Task: estimate the DFT (PBEsol) result for YGa2N3 (P-3m1).
Answer: theoretical band gap 1.1 eV

Q: What does CHGNet 0.3.0+D3(BJ) (machine-learned potential) give for β-silicon nitride ([0001] axis strained uniaxially by +0.5%)?
A: The volume is 10 Å³ per atom.
In the lab, unstrained Si3N4 (P63/m) shows a volume of 10.39 Å³/atom (200 K, diffraction).

Task: estimate the PET-OMAD-S (machine-learned potential) result for KSrVO4 (Pnma) (+3% biaxial strain in the (100) plane, other dimensions held).
Answer: energy relative to the unstrained cell 10.20 meV/atom and mean in-plane stress, positive in tension 3.382 GPa

Q: What does DFT (PBEsol) give for a 2D sheet of NbMoTe4?
A: The lattice constant a is 3.523 Å, the lattice constant b is 6.085 Å, the mean distance to the nearest neighbour is 2.722 Å, the height between the outermost atoms is 3.817 Å, the shortest distance from Nb to its first shell of neighbours is 2.766 Å and the longest distance from Nb to its first shell of neighbours is 2.777 Å.

Task: estimate the DFT (PBEsol) result for YScAlN3 (Imm2) (at 4 GPa).
Answer: volume 11 Å³ per atom

Q: What does PBE+D3(BJ) give for MgZn3Te4 (Amm2) (+1.5% biaxial strain in the (001) plane)?
A: The theoretical smallest direct gap is 1.169 eV.
As measured, unstrained MgZn3Te4 (alloy, F-43m) has a band gap of 2.4 eV (UV-vis-NIR transmittance).

Q: What does LAK give for Ca2BiTaO6 (P4/mmm) (remark: doubtful: it includes the strain energy of another functional's geometry)?
A: The formation energy is -2.4 eV per atom.

Q: What does hybrid DFT (HSE06) give for Pb3HfTi2O9 (P4mm)?
A: The theoretical smallest direct gap is 3.902 eV.

Task: estimate the DFT (PBEsol) result for Hg2BeS2Se (I-4m2).
Answer: density 6.924 g/cm³, mean distance to the nearest neighbour 2.376 Å, lattice constant a 3.875 Å, lattice constant c 17.67 Å and mean distance from the Be site to its 4 nearest neighbours 2.189 Å

Task: estimate the DFT (PBE) result for FeAg (Cmmm).
Answer: density of states within about 0.2 eV of the Fermi level 0.809 states/eV per atom, mean Fermi velocity 3.914 10⁵ m/s and largest spin moment on one atom 2.800 μB

Q: What does DFT (PBEsol) give for TiVSiGe (Pm) (-0.8% (010) biaxial strain)?
A: The density of states within about 0.2 eV of the Fermi level is 0.687 states/eV per atom, the mean Fermi velocity is 3.299 10⁵ m/s, the energy relative to the unstrained cell is 0.934 meV/atom and the mean in-plane stress, positive in tension is -1.096 GPa.

Q: What does DFT (PBE) give for stannite copper cadmium tin selenide (I-42m) (+1% (001) biaxial strain) (remark: doubtful)?
A: The strain normal to the (001) plane is -1.247 %.

Q: What does DFT (r2SCAN) give for Ba2LaVO6 (C2/m)?
A: The theoretical band gap is 1.9 eV.

Task: estimate the DFT-LDA result for ZrMoCSi (R3m).
Answer: density of states within about 0.2 eV of the Fermi level 0.369 states/eV per atom and mean Fermi velocity 2.898 10⁵ m/s

Task: estimate the DFT (PBE) result for W5Mo2 (Fmmm) (+1.5% (100) biaxial strain).
Answer: longest distance from W to its first shell of neighbours 2.778 Å and strain normal to the (100) plane -0.962 %

Task: estimate the DFT (PBE) result for RuCoMnNi (Pmmm).
Answer: lowest optical phonon at the zone centre (negative if imaginary) 170.6 cm⁻¹